Relaxed structures from a DFT study of interstitial Au in Bi2Te3 (R-3m)

They can include metastable forms and reference structures, such as a clean host or a free molecule. Learned potentials proposed many of the starting structures, and made any amorphous part.

A periodic cell (AuBi20Te30, charge +3), relaxed in r2SCAN+rVV10 with forces of up to 0.15 eV/Å left:
51
Lattice="-10.9873 3.8061 0 -2.1975 6.3435 -10.4599 -2.1975 -8.8809 -10.4599" pbc="T T T"
Bi -13.096 0.014 -18.861
Bi -8.786 -0.021 -18.856
Te -10.978 -1.321 -17.135
Te -6.579 -1.315 -17.137
Te -13.187 2.506 -17.137
Te -10.99 1.319 -14.369
Te -13.139 -2.515 -14.316
Te -8.757 -2.498 -14.344
Te -4.374 -2.474 -14.328
Te -6.588 1.339 -14.305
Te -13.156 5.142 -14.304
Te -8.82 5.066 -14.228
Bi -10.949 -3.787 -12.564
Bi -13.172 0.05 -12.571
Bi -8.827 0.019 -12.626
Bi -4.386 0.035 -12.585
Bi -11.065 3.77 -12.593
Bi -6.61 -3.613 -12.525
Bi -6.68 3.746 -12.431
Bi -13.064 7.515 -12.433
Te -6.606 -1.323 -10.602
Te -8.746 -5.073 -10.502
Te -4.385 -5.058 -10.464
Te -13.173 -5.036 -10.475
Te -10.99 -1.263 -10.502
Te -2.236 -1.292 -10.504
Te -4.396 2.515 -10.467
Te -6.541 6.357 -10.476
Te -8.83 2.461 -10.442
Te -10.958 6.304 -10.448
Bi -4.384 -2.763 -8.569
Bi -2.153 -6.49 -8.534
Bi -8.794 -2.581 -8.46
Bi -11.016 1.215 -8.467
Bi -6.711 1.419 -8.453
Bi -8.727 5.141 -8.492
Bi -2.151 1.338 -8.392
Bi -4.363 5.076 -8.412
Te -2.268 -3.866 -6.673
Te -6.6 -3.831 -6.687
Te -8.818 -0.033 -6.724
Te -10.903 3.776 -6.711
Te -6.645 3.811 -6.69
Te -2.13 3.807 -6.687
Au -2.496 -1.153 -6.274
Te -4.588 0.454 -6.242
Te -4.34 2.335 -4.079
Te -8.783 2.545 -3.803
Te -2.148 -1.339 -3.559
Bi -6.594 1.232 -2.107
Bi -2.128 1.253 -2.123

A periodic cell (AuBi20Te30, charge +1), relaxed in r2SCAN+rVV10:
51
Lattice="-10.9873 3.8061 0 -2.1975 6.3435 -10.4599 -2.1975 -8.8809 -10.4599" pbc="T T T"
Bi -13.177 0.002 -18.868
Bi -8.792 -0.011 -18.863
Te -10.997 -1.282 -17.105
Te -6.627 -1.302 -17.106
Te -13.225 2.517 -17.146
Te -13.173 -2.48 -14.295
Te -8.784 -2.458 -14.29
Te -4.371 -2.44 -14.293
Te -10.983 1.343 -14.292
Te -13.151 5.154 -14.271
Te -6.588 1.349 -14.228
Te -8.761 5.116 -14.212
Bi -6.592 -3.758 -12.57
Bi -13.199 0.032 -12.572
Bi -10.988 -3.763 -12.532
Bi -8.853 0.031 -12.533
Bi -4.358 0.046 -12.513
Bi -11.005 3.836 -12.527
Bi -13.125 7.629 -12.49
Bi -6.557 3.848 -12.373
Te -13.173 -5.057 -10.459
Te -4.403 -5.064 -10.5
Te -8.79 -5.05 -10.488
Te -2.205 -1.253 -10.484
Te -11.02 -1.236 -10.473
Te -6.613 -1.238 -10.493
Te -8.777 2.566 -10.455
Te -10.952 6.36 -10.467
Te -4.363 2.549 -10.45
Te -6.581 6.364 -10.447
Bi -4.429 -2.543 -8.568
Bi -8.844 -2.513 -8.453
Bi -2.234 -6.396 -8.438
Bi -10.964 1.284 -8.408
Bi -6.619 1.261 -8.436
Bi -2.134 1.27 -8.409
Bi -8.771 5.084 -8.367
Bi -4.385 5.062 -8.377
Te -6.648 -3.811 -6.706
Te -2.218 -3.81 -6.727
Te -8.813 -0.034 -6.673
Te -4.4 -0.042 -6.712
Te -6.602 3.755 -6.655
Te -2.192 3.768 -6.655
Te -10.988 3.772 -6.644
Au -4.383 -2.515 -5.229
Te -2.139 -1.225 -3.778
Te -8.74 2.604 -3.793
Te -4.355 2.611 -3.839
Bi -2.196 1.312 -2.082
Bi -6.55 1.361 -2.042

A periodic cell (AuBi20Te30, charge -1), relaxed in r2SCAN+rVV10:
51
Lattice="-10.9873 3.8061 0 -2.1975 6.3435 -10.4599 -2.1975 -8.8809 -10.4599" pbc="T T T"
Bi -13.169 -0.029 -18.884
Bi -8.806 -0.017 -18.849
Te -11.002 -1.327 -17.132
Te -6.637 -1.303 -17.095
Te -13.22 2.49 -17.127
Te -13.168 -2.476 -14.254
Te -8.791 -2.484 -14.272
Te -4.381 -2.471 -14.295
Te -10.969 1.317 -14.264
Te -13.186 5.143 -14.275
Te -8.751 5.108 -14.246
Te -6.588 1.257 -14.116
Bi -6.577 -3.794 -12.564
Bi -11.02 3.839 -12.568
Bi -10.998 -3.774 -12.501
Bi -13.176 0.029 -12.531
Bi -8.827 -0.03 -12.466
Bi -4.385 -0.002 -12.48
Bi -13.157 7.658 -12.53
Bi -6.606 3.824 -12.367
Te -8.794 -5.056 -10.475
Te -4.417 -5.099 -10.494
Te -6.607 -1.276 -10.468
Te -4.37 2.542 -10.454
Te -8.82 2.552 -10.486
Te -10.923 6.379 -10.477
Te -13.173 10.132 -10.453
Te -11.05 -1.301 -10.446
Te -13.145 2.526 -10.441
Te -6.567 6.371 -10.429
Bi -4.371 -2.549 -8.553
Bi -2.151 1.301 -8.459
Bi -2.203 -6.387 -8.406
Bi -8.818 -2.582 -8.4
Bi -10.945 1.241 -8.356
Bi -6.595 1.273 -8.445
Bi -8.795 5.049 -8.393
Bi -4.402 5.063 -8.364
Te -4.394 0.02 -6.806
Te -6.556 -3.784 -6.657
Te -2.217 -3.847 -6.684
Te -8.782 -0.065 -6.652
Te -11 3.759 -6.657
Te -2.187 3.753 -6.653
Te -6.599 3.747 -6.635
Au -4.388 -2.548 -5.239
Te -2.23 -1.29 -3.816
Te -8.751 2.585 -3.798
Te -4.348 2.573 -3.832
Bi -6.583 1.308 -2.065
Bi -2.18 1.288 -2.077

A periodic cell (AuBi20Te30, charge -1, atomic moments summing to 1.4 μB), relaxed in r2SCAN+rVV10 with forces of up to 0.17 eV/Å left:
51
Lattice="-10.9873 3.8061 0 -2.1975 6.3435 -10.4599 -2.1975 -8.8809 -10.4599" pbc="T T T"
Bi -13.14 -0.02 -18.898
Bi -8.744 0.037 -18.889
Te -6.603 -1.35 -17.162
Te -10.948 -1.257 -17.165
Te -13.199 2.468 -17.171
Te -13.132 -2.475 -14.291
Te -8.764 -2.512 -14.284
Te -4.365 -2.496 -14.317
Te -10.96 1.308 -14.297
Te -6.638 1.292 -14.251
Te -13.172 5.093 -14.33
Te -8.775 5.114 -14.256
Bi -13.173 0.043 -12.554
Bi -4.404 0.009 -12.557
Bi -11.031 3.824 -12.582
Bi -10.976 -3.764 -12.532
Bi -6.572 -3.798 -12.543
Bi -8.819 -0.015 -12.526
Bi -13.125 7.582 -12.505
Bi -6.689 3.753 -12.432
Te -8.769 -5.06 -10.481
Te -4.363 -5.027 -10.487
Te -6.579 -1.278 -10.487
Te -2.238 -1.25 -10.511
Te -8.93 2.529 -10.458
Te -4.374 2.513 -10.504
Te -10.976 6.317 -10.484
Te -6.519 6.4 -10.502
Te -11.025 -1.259 -10.449
Bi -6.7 1.291 -8.569
Bi -2.211 -6.511 -8.521
Bi -8.681 5.166 -8.482
Bi -8.803 -2.518 -8.445
Bi -4.378 -2.545 -8.385
Bi -11.101 1.288 -8.367
Bi -2.181 1.279 -8.417
Bi -4.384 5.029 -8.437
Te -2.26 -4.096 -6.677
Te -6.616 -3.816 -6.672
Te -8.845 0.009 -6.724
Te -4.577 0.106 -6.704
Te -6.59 3.755 -6.742
Te -2.203 3.765 -6.693
Te -10.808 3.933 -6.653
Au -2.18 -1.311 -6.388
Te -8.752 2.576 -3.802
Te -4.36 2.587 -3.811
Te -2.26 -1.291 -3.621
Bi -6.579 1.288 -2.069
Bi -2.173 1.361 -2.049
Te -10.963 3.731 -0.079

A periodic cell (AuBi20Te30, atomic moments summing to 0.7 μB), relaxed in r2SCAN+rVV10:
51
Lattice="-10.9873 3.8061 0 -2.1975 6.3435 -10.4599 -2.1975 -8.8809 -10.4599" pbc="T T T"
Bi -13.173 -0.007 -18.882
Bi -8.797 -0.001 -18.862
Te -10.997 -1.294 -17.123
Te -6.629 -1.291 -17.107
Te -13.224 2.51 -17.143
Te -13.169 -2.467 -14.279
Te -8.79 -2.461 -14.287
Te -4.379 -2.443 -14.305
Te -10.977 1.342 -14.288
Te -13.167 5.158 -14.28
Te -6.59 1.324 -14.178
Te -8.754 5.119 -14.232
Bi -6.586 -3.761 -12.571
Bi -13.19 0.044 -12.561
Bi -11.01 3.844 -12.552
Bi -10.995 -3.759 -12.519
Bi -8.843 0.009 -12.508
Bi -4.376 0.036 -12.511
Bi -13.137 7.65 -12.504
Bi -6.577 3.842 -12.367
Te -13.176 -5.068 -10.457
Te -4.409 -5.069 -10.504
Te -8.793 -5.041 -10.486
Te -11.041 -1.257 -10.468
Te -6.615 -1.243 -10.489
Te -13.17 2.549 -10.467
Te -4.368 2.548 -10.451
Te -8.796 2.567 -10.477
Te -10.931 6.373 -10.472
Te -6.571 6.379 -10.439
Bi -4.402 -2.533 -8.576
Bi -2.218 -6.376 -8.428
Bi -8.832 -2.537 -8.436
Bi -10.957 1.273 -8.39
Bi -6.609 1.272 -8.433
Bi -2.139 1.297 -8.433
Bi -8.78 5.073 -8.382
Bi -4.394 5.07 -8.372
Te -4.397 -0.015 -6.761
Te -6.602 -3.782 -6.693
Te -2.223 -3.811 -6.711
Te -8.804 -0.042 -6.662
Te -10.989 3.772 -6.653
Te -2.19 3.767 -6.654
Te -6.601 3.754 -6.642
Au -4.382 -2.516 -5.235
Te -2.174 -1.248 -3.79
Te -8.746 2.604 -3.796
Te -4.354 2.603 -3.838
Bi -6.565 1.339 -2.056
Bi -2.185 1.314 -2.081

A periodic cell (AuBi20Te30, charge +1), relaxed in r2SCAN+rVV10 with forces of up to 0.14 eV/Å left:
51
Lattice="-10.9873 3.8061 0 -2.1975 6.3435 -10.4599 -2.1975 -8.8809 -10.4599" pbc="T T T"
Te -4.399 -2.525 -20.905
Bi -8.792 -0.1 -18.877
Bi -13.171 0.028 -18.82
Te -11.014 -1.316 -17.091
Te -6.622 -1.334 -17.093
Te -8.841 2.381 -17.128
Te -13.215 2.502 -17.055
Te -8.878 4.701 -14.384
Te -13.141 -2.502 -14.253
Te -8.775 -2.481 -14.236
Te -4.361 -2.483 -14.229
Te -11.008 1.295 -14.207
Te -6.569 1.251 -14.235
Te -13.196 5.111 -14.22
Bi -11.001 -3.77 -12.495
Bi -13.203 -0.017 -12.483
Bi -8.816 0.01 -12.469
Bi -4.408 0.011 -12.471
Bi -6.629 3.747 -12.52
Bi -13.257 7.638 -12.498
Bi -6.598 -3.676 -12.433
Bi -11.102 3.763 -12.42
Te -8.753 -5.053 -10.475
Te -6.595 6.289 -10.476
Te -4.404 -5.084 -10.409
Te -10.99 -1.284 -10.418
Te -6.614 -1.264 -10.4
Te -2.228 -1.311 -10.402
Te -8.816 2.531 -10.428
Te -4.434 2.517 -10.424
Te -11.067 6.326 -10.386
Bi -2.214 -6.37 -8.366
Bi -4.444 -2.651 -8.364
Bi -11.017 1.237 -8.36
Bi -2.191 1.243 -8.413
Bi -6.628 1.294 -8.374
Bi -8.796 5.043 -8.355
Bi -4.402 5.064 -8.406
Bi -8.814 -2.527 -8.32
Te -4.404 -0.018 -6.67
Te -2.153 3.807 -6.705
Te -2.239 -3.871 -6.612
Te -8.821 -0.05 -6.594
Te -11.019 3.747 -6.63
Te -6.613 3.774 -6.618
Au -5.486 0.678 -4.101
Te -4.041 2.846 -3.946
Te -2.204 -1.229 -3.798
Te -8.804 2.566 -3.719
Bi -2.171 1.282 -2.057
Bi -6.776 1.346 -1.736

A periodic cell (AuBi20Te30, charge +1), relaxed in r2SCAN+rVV10:
51
Lattice="-10.9873 3.8061 0 -2.1975 6.3435 -10.4599 -2.1975 -8.8809 -10.4599" pbc="T T T"
Bi -13.157 -0.021 -18.856
Bi -8.779 0.005 -18.851
Te -10.97 -1.322 -17.138
Te -6.605 -1.318 -17.122
Te -13.234 2.478 -17.136
Te -8.832 2.494 -17.098
Te -13.13 -2.46 -14.276
Te -8.763 -2.502 -14.303
Te -4.376 -2.481 -14.28
Te -10.969 1.321 -14.297
Te -6.599 1.309 -14.254
Te -13.187 5.115 -14.288
Te -8.775 5.119 -14.245
Bi -8.821 -0.01 -12.564
Bi -11.026 3.819 -12.553
Bi -10.965 -3.781 -12.527
Bi -6.593 -3.781 -12.548
Bi -4.407 0.005 -12.514
Bi -13.179 0.056 -12.527
Bi -13.101 7.554 -12.474
Bi -6.709 3.753 -12.431
Te -8.781 -5.07 -10.463
Te -4.391 -5.025 -10.455
Te -6.603 -1.294 -10.462
Te -2.224 -1.264 -10.459
Te -8.897 2.501 -10.451
Te -4.386 2.526 -10.455
Te -10.959 6.326 -10.461
Te -6.522 6.371 -10.471
Te -13.156 10.128 -10.47
Te -10.999 -1.243 -10.441
Bi -2.204 -6.461 -8.516
Bi -6.691 1.282 -8.541
Bi -8.661 5.136 -8.531
Bi -8.816 -2.554 -8.39
Bi -4.451 -2.541 -8.397
Bi -11.046 1.24 -8.37
Bi -2.184 1.295 -8.424
Bi -4.373 5.052 -8.383
Te -8.82 -0.032 -6.679
Te -4.542 0.031 -6.689
Te -6.616 3.751 -6.718
Te -2.189 3.76 -6.651
Te -10.836 3.876 -6.703
Te -2.283 -4.004 -6.588
Au -2.155 -1.274 -6.223
Te -8.757 2.583 -3.788
Te -4.346 2.588 -3.813
Te -2.228 -1.263 -3.51
Bi -6.557 1.306 -2.067
Bi -2.148 1.404 -2.029

A periodic cell (AuBi20Te30, atomic moments summing to 0.7 μB), relaxed in r2SCAN+rVV10 with forces of up to 0.11 eV/Å left:
51
Lattice="-10.9873 3.8061 0 -2.1975 6.3435 -10.4599 -2.1975 -8.8809 -10.4599" pbc="T T T"
Bi -13.165 -0.023 -18.879
Bi -8.759 0.084 -18.859
Te -10.997 -1.276 -17.12
Te -13.193 2.505 -17.149
Te -6.515 -0.613 -16.872
Au -7.736 -2.898 -16.61
Te -13.167 -2.492 -14.263
Te -4.389 -2.466 -14.291
Te -10.943 1.339 -14.3
Te -13.136 5.113 -14.329
Te -6.529 1.479 -14.207
Te -8.847 -2.507 -14.128
Bi -13.182 0.054 -12.558
Bi -10.965 3.847 -12.558
Bi -13.183 7.599 -12.559
Bi -6.547 -3.799 -12.537
Bi -8.745 0.128 -12.527
Bi -4.358 0.09 -12.524
Bi -11.091 -3.835 -12.428
Bi -6.562 3.917 -12.434
Te -4.371 -5.058 -10.488
Te -8.772 -5.049 -10.465
Te -6.573 -1.296 -10.524
Te -10.97 -1.214 -10.509
Te -4.384 2.504 -10.481
Te -13.164 2.555 -10.491
Te -8.76 2.582 -10.483
Te -10.975 6.345 -10.466
Te -2.214 6.304 -10.485
Te -6.587 6.43 -10.407
Bi -2.114 -6.319 -8.489
Bi -6.556 1.126 -8.54
Bi -4.345 5.009 -8.483
Bi -8.801 -2.527 -8.438
Bi -4.36 -2.538 -8.443
Bi -10.945 1.301 -8.431
Bi -2.177 1.259 -8.41
Bi -8.779 5.092 -8.399
Te -2.147 -3.81 -6.727
Te -6.633 -3.747 -6.693
Te -8.785 -0.016 -6.692
Te -4.406 -0.046 -6.69
Te -10.995 3.778 -6.661
Te -2.201 3.767 -6.685
Te -6.717 3.627 -6.623
Te -6.54 -1.203 -3.802
Te -2.167 -1.225 -3.813
Te -4.376 2.549 -3.849
Te -8.794 2.575 -3.774
Bi -6.575 1.297 -2.057
Bi -2.21 1.299 -2.094

A periodic cell (AuBi20Te30, atomic moments summing to 0.7 μB), relaxed in r2SCAN+rVV10 with forces of up to 0.14 eV/Å left:
51
Lattice="-10.9873 3.8061 0 -2.1975 6.3435 -10.4599 -2.1975 -8.8809 -10.4599" pbc="T T T"
Bi -13.008 0.076 -18.931
Bi -8.698 -0.001 -18.799
Te -10.937 -1.276 -17.079
Te -13.133 2.533 -17.103
Te -6.544 -1.197 -17.019
Au -5.462 -4.703 -14.775
Te -13.131 -2.475 -14.232
Te -8.711 -2.428 -14.197
Te -4.278 -2.309 -14.198
Te -10.921 1.335 -14.214
Te -6.498 1.357 -14.184
Te -13.116 5.142 -14.177
Te -8.785 5.104 -14.139
Bi -10.954 -3.738 -12.485
Bi -13.121 0.021 -12.48
Bi -8.741 0.052 -12.461
Bi -6.52 -3.654 -12.432
Bi -10.964 3.808 -12.442
Bi -6.576 3.829 -12.445
Bi -13.107 7.651 -12.428
Bi -4.337 0.207 -12.331
Te -4.345 -5.134 -10.483
Te -13.128 -5.052 -10.414
Te -8.718 -4.994 -10.418
Te -10.931 -1.226 -10.428
Te -6.538 -1.164 -10.384
Te -13.152 2.534 -10.381
Te -8.742 2.562 -10.379
Te -6.551 6.362 -10.38
Te -4.348 2.636 -10.308
Te -10.962 6.312 -10.334
Bi -2.16 -6.342 -8.36
Bi -4.354 -2.62 -8.449
Bi -8.727 -2.487 -8.305
Bi -6.559 1.238 -8.341
Bi -2.18 1.171 -8.306
Bi -10.942 1.269 -8.325
Bi -8.723 5.065 -8.3
Bi -4.37 5.094 -8.337
Te -4.408 -0.194 -6.668
Te -2.071 3.816 -6.74
Te -6.561 -3.813 -6.612
Te -2.179 -3.835 -6.623
Te -8.776 -0.008 -6.555
Te -10.954 3.762 -6.556
Te -6.532 3.793 -6.561
Te -4.46 1.878 -3.962
Te -2.091 -1.305 -3.73
Te -8.713 2.604 -3.725
Bi -2.178 1.212 -2.042
Bi -6.636 1.282 -1.88

A periodic cell (AuBi20Te30, charge -1, atomic moments summing to 1.4 μB), relaxed in r2SCAN+rVV10:
51
Lattice="-10.9873 3.8061 0 -2.1975 6.3435 -10.4599 -2.1975 -8.8809 -10.4599" pbc="T T T"
Bi -8.816 -0.094 -18.931
Bi -13.186 0.058 -18.839
Te -8.84 2.33 -17.152
Te -11.02 -1.277 -17.105
Te -6.646 -1.316 -17.101
Te -13.213 2.528 -17.047
Te -8.884 4.429 -14.473
Te -13.173 -2.488 -14.24
Te -8.765 -2.469 -14.21
Te -4.379 -2.482 -14.197
Te -6.536 1.23 -14.206
Te -11.026 1.281 -14.154
Te -13.17 5.13 -14.199
Bi -11.006 -3.761 -12.495
Bi -13.225 -0.011 -12.451
Bi -4.368 0.017 -12.456
Bi -6.618 3.755 -12.503
Bi -13.229 7.673 -12.496
Bi -6.599 -3.697 -12.415
Bi -8.8 0.015 -12.439
Bi -11.071 3.786 -12.4
Te -6.604 6.277 -10.505
Te -2.221 -8.84 -10.439
Te -4.412 -5.099 -10.423
Te -8.777 -4.984 -10.423
Te -10.995 -1.259 -10.396
Te -2.227 -1.314 -10.37
Te -6.592 -1.239 -10.385
Te -8.807 2.539 -10.404
Te -4.414 2.545 -10.428
Te -11.009 6.389 -10.397
Bi -8.791 -2.597 -8.379
Bi -6.626 1.245 -8.367
Bi -2.114 1.336 -8.426
Bi -4.416 5.061 -8.408
Bi -2.215 -6.362 -8.342
Bi -4.443 -2.627 -8.332
Bi -10.987 1.24 -8.327
Bi -8.782 5.067 -8.344
Te -4.339 0.02 -6.702
Te -2.177 3.833 -6.681
Te -2.241 -3.854 -6.591
Te -8.803 -0.006 -6.581
Te -11.014 3.794 -6.622
Te -6.618 3.81 -6.61
Au -5.518 0.401 -4.247
Te -4.263 2.722 -3.897
Te -2.19 -1.224 -3.784
Te -8.796 2.608 -3.748
Bi -2.245 1.335 -2.044
Bi -6.726 1.314 -1.91

A periodic cell (AuBi20Te30, atomic moments summing to 0.7 μB), relaxed in r2SCAN+rVV10:
51
Lattice="-10.9873 3.8061 0 -2.1975 6.3435 -10.4599 -2.1975 -8.8809 -10.4599" pbc="T T T"
Bi -8.808 -0.085 -18.894
Bi -13.182 0.037 -18.828
Te -11.019 -1.299 -17.094
Te -6.626 -1.33 -17.103
Te -8.836 2.353 -17.116
Te -13.217 2.502 -17.043
Te -8.857 4.576 -14.472
Te -13.156 -2.49 -14.24
Te -8.773 -2.48 -14.226
Te -4.372 -2.497 -14.208
Te -6.558 1.237 -14.212
Te -11.011 1.291 -14.187
Te -13.184 5.115 -14.218
Bi -11.004 -3.778 -12.497
Bi -13.202 -0.007 -12.457
Bi -8.812 0.008 -12.457
Bi -4.39 0 -12.456
Bi -6.623 3.754 -12.519
Bi -13.248 7.638 -12.499
Bi -6.624 -3.702 -12.402
Bi -11.066 3.795 -12.427
Te -6.612 6.297 -10.489
Te -2.203 -8.857 -10.445
Te -4.406 -5.1 -10.421
Te -8.777 -4.987 -10.404
Te -10.988 -1.268 -10.399
Te -6.608 -1.272 -10.404
Te -2.222 -1.303 -10.396
Te -8.815 2.537 -10.417
Te -4.433 2.522 -10.437
Te -11.049 6.342 -10.384
Bi -2.198 -6.367 -8.356
Bi -8.799 -2.604 -8.358
Bi -4.44 -2.644 -8.35
Bi -2.149 1.284 -8.425
Bi -8.796 5.06 -8.365
Bi -4.412 5.077 -8.423
Bi -10.984 1.237 -8.333
Bi -6.647 1.29 -8.335
Te -4.389 -0.025 -6.69
Te -2.168 3.829 -6.707
Te -2.236 -3.867 -6.6
Te -8.816 0.007 -6.571
Te -11.023 3.783 -6.624
Te -6.608 3.803 -6.614
Au -5.502 0.569 -4.165
Te -4.103 2.791 -3.941
Te -2.198 -1.231 -3.797
Te -8.813 2.59 -3.736
Bi -2.197 1.3 -2.055
Bi -6.776 1.332 -1.822

A periodic cell (AuBi20Te30, charge +3), relaxed in r2SCAN+rVV10 with forces of up to 0.19 eV/Å left:
51
Lattice="-10.9873 3.8061 0 -2.1975 6.3435 -10.4599 -2.1975 -8.8809 -10.4599" pbc="T T T"
Bi -8.861 -0.056 -18.861
Bi -13.195 -0.084 -18.828
Te -6.747 -1.426 -17.053
Te -11.02 -1.326 -17.062
Te -13.246 2.432 -17.098
Te -8.803 2.464 -17.098
Au -5.651 0.961 -16.476
Te -4.406 -2.555 -14.267
Te -13.191 -2.538 -14.272
Te -13.143 4.993 -14.258
Te -8.812 5.066 -14.259
Te -8.838 -2.555 -14.23
Te -10.967 1.253 -14.217
Te -6.705 1.175 -13.976
Bi -13.113 7.462 -12.576
Bi -11.035 -3.87 -12.525
Bi -6.658 -3.821 -12.493
Bi -4.35 -0.165 -12.468
Bi -13.184 -0.026 -12.528
Bi -10.986 3.76 -12.476
Bi -6.629 3.818 -12.546
Bi -8.999 -0.162 -12.393
Te -4.423 -5.157 -10.503
Te -11.004 6.32 -10.472
Te -6.575 6.334 -10.457
Te -8.825 -5.121 -10.441
Te -11.093 -1.378 -10.393
Te -6.568 -1.342 -10.386
Te -2.198 -1.349 -10.436
Te -8.76 2.531 -10.443
Te -4.387 2.496 -10.44
Te -2.212 6.263 -10.437
Bi -4.393 4.832 -8.553
Bi -2.241 -6.63 -8.453
Bi -10.785 1.354 -8.458
Bi -8.818 -2.624 -8.373
Bi -6.615 1.246 -8.366
Bi -2.15 1.233 -8.408
Bi -8.719 5.104 -8.366
Bi -4.472 -2.391 -8.307
Te -8.788 -0.077 -6.654
Te -2.24 3.699 -6.655
Te -10.915 3.782 -6.68
Te -4.453 0.021 -6.613
Te -6.604 3.745 -6.648
Te -2.074 -3.214 -6.29
Te -2.2 -1.535 -4.032
Te -8.771 2.516 -3.83
Te -4.381 2.568 -3.784
Bi -6.595 1.251 -2.061
Bi -2.22 1.471 -1.952

A periodic cell (AuBi20Te30, charge +3), relaxed in r2SCAN+rVV10:
51
Lattice="-10.9873 3.8061 0 -2.1975 6.3435 -10.4599 -2.1975 -8.8809 -10.4599" pbc="T T T"
Bi -8.801 0.044 -18.821
Bi -13.106 0.12 -18.803
Te -10.987 -1.305 -17.104
Te -6.671 -1.277 -17.12
Te -8.803 2.503 -17.079
Te -13.115 2.604 -17.137
Te -4.511 -4.404 -16.793
Te -4.361 -2.74 -14.457
Te -10.972 1.293 -14.278
Te -6.579 1.317 -14.312
Te -13.184 5.126 -14.293
Te -8.793 -2.539 -14.239
Te -13.087 -2.61 -14.041
Bi -6.648 3.82 -12.575
Bi -6.616 -3.879 -12.544
Bi -13.15 -0.011 -12.549
Bi -8.77 0.023 -12.534
Bi -4.435 0.198 -12.486
Bi -11.007 3.841 -12.52
Bi -13.196 7.626 -12.541
Bi -10.86 -3.94 -12.408
Te -4.41 2.481 -10.555
Te -6.555 -1.252 -10.485
Te -2.216 -1.309 -10.474
Te -10.995 -1.247 -10.454
Te -8.819 2.53 -10.471
Te -11.029 6.311 -10.45
Te -8.752 -5.096 -10.424
Te -4.391 -5.075 -10.45
Te -6.651 6.298 -10.423
Te -2.205 6.307 -10.439
Bi -11.01 1.078 -8.545
Bi -2.208 1.052 -8.527
Bi -4.614 5.215 -8.456
Bi -2.217 -6.349 -8.414
Bi -4.413 -2.573 -8.38
Bi -8.698 -2.5 -8.382
Bi -6.624 1.217 -8.433
Bi -8.852 5.044 -8.398
Te -2.216 -3.871 -6.656
Te -8.823 -0.02 -6.659
Te -4.424 -0.043 -6.671
Te -6.633 3.766 -6.679
Te -11.03 3.695 -6.643
Au -12.086 6.054 -5.988
Te -6.617 -1.243 -3.869
Te -2.207 -1.223 -3.791
Te -4.41 2.508 -3.754
Te -8.765 2.58 -3.812
Bi -6.674 1.206 -2.127
Bi -2.242 1.223 -1.943

A periodic cell (AuBi20Te30, charge +1), relaxed in r2SCAN+rVV10 with forces of up to 0.10 eV/Å left:
51
Lattice="-10.9873 3.8061 0 -2.1975 6.3435 -10.4599 -2.1975 -8.8809 -10.4599" pbc="T T T"
Bi -13.31 0.007 -18.958
Bi -8.667 0.048 -18.913
Te -10.999 -1.251 -17.377
Te -6.568 -1.298 -17.144
Te -13.203 2.476 -17.123
Au -11.04 -2.258 -14.866
Te -8.47 -2.461 -14.322
Te -13.584 -2.374 -14.329
Te -10.953 1.304 -14.303
Te -6.563 1.331 -14.285
Te -13.184 5.122 -14.293
Te -4.39 -2.483 -14.218
Bi -11.003 3.817 -12.555
Bi -8.741 0.017 -12.538
Bi -4.397 0.035 -12.525
Bi -13.167 0.066 -12.523
Bi -6.626 3.811 -12.53
Bi -13.217 7.614 -12.542
Bi -6.491 -3.876 -12.36
Bi -10.944 -3.846 -12.438
Te -8.802 -5.102 -10.453
Te -4.338 -5.065 -10.472
Te -10.967 -1.259 -10.484
Te -6.6 -1.265 -10.46
Te -2.204 -1.26 -10.473
Te -8.818 2.514 -10.492
Te -4.433 2.553 -10.47
Te -11.041 6.334 -10.49
Te -6.686 6.346 -10.481
Bi -8.854 4.976 -8.478
Bi -2.138 -6.357 -8.374
Bi -8.792 -2.545 -8.412
Bi -4.383 -2.525 -8.391
Bi -11.007 1.242 -8.399
Bi -6.618 1.252 -8.401
Bi -2.239 1.257 -8.424
Bi -4.465 5.048 -8.447
Te -6.596 -3.838 -6.666
Te -8.825 -0.045 -6.654
Te -4.438 -0.023 -6.654
Te -11.042 3.774 -6.66
Te -6.663 3.774 -6.676
Te -2.305 3.794 -6.716
Te -2.22 -3.842 -6.645
Te -6.599 -1.238 -3.84
Te -2.228 -1.236 -3.82
Te -8.815 2.603 -3.807
Te -4.421 2.566 -3.768
Bi -6.654 1.253 -2.092
Bi -2.335 1.173 -1.992
Te -0.051 0.019 -0.024

A periodic cell (AuBi20Te30, charge +1), relaxed in r2SCAN+rVV10 with forces of up to 0.11 eV/Å left:
51
Lattice="-10.9873 3.8061 0 -2.1975 6.3435 -10.4599 -2.1975 -8.8809 -10.4599" pbc="T T T"
Bi -8.851 0.063 -19.001
Bi -13.208 -0.037 -18.888
Te -11.001 -1.302 -17.183
Te -12.87 2.428 -17.111
Te -7.04 -1.436 -16.986
Au -4.461 -1.409 -16.591
Te -13.16 -2.468 -14.278
Te -10.882 1.317 -14.273
Te -6.494 1.337 -14.294
Te -13.126 5.146 -14.287
Te -8.844 -2.514 -14.245
Te -4.385 -2.519 -14.067
Bi -8.705 0.066 -12.553
Bi -6.559 3.852 -12.569
Bi -13.168 7.666 -12.555
Bi -11.047 -3.797 -12.548
Bi -6.692 -3.832 -12.499
Bi -13.07 0.018 -12.486
Bi -4.319 0.116 -12.479
Bi -10.937 3.844 -12.545
Te -8.833 -5.073 -10.469
Te -4.371 -5.039 -10.494
Te -6.505 -1.261 -10.481
Te -10.895 -1.239 -10.503
Te -8.738 2.548 -10.502
Te -13.13 2.566 -10.472
Te -4.377 2.582 -10.463
Te -10.985 6.355 -10.486
Te -6.587 6.354 -10.491
Te -2.24 6.35 -10.454
Bi -2.119 -6.247 -8.582
Bi -8.632 -2.435 -8.498
Bi -4.324 -2.508 -8.409
Bi -10.935 1.309 -8.413
Bi -6.559 1.274 -8.42
Bi -2.186 1.281 -8.404
Bi -8.789 5.07 -8.433
Bi -4.456 5.073 -8.383
Te -6.56 -3.826 -6.714
Te -2.141 -3.847 -6.707
Te -8.766 -0.017 -6.675
Te -4.389 -0.021 -6.652
Te -6.646 3.735 -6.669
Te -10.99 3.785 -6.663
Te -2.237 3.777 -6.654
Te -6.541 -1.211 -3.851
Te -2.154 -1.194 -3.856
Te -8.769 2.59 -3.845
Te -4.386 2.59 -3.833
Bi -6.595 1.284 -2.099
Bi -2.201 1.296 -2.091
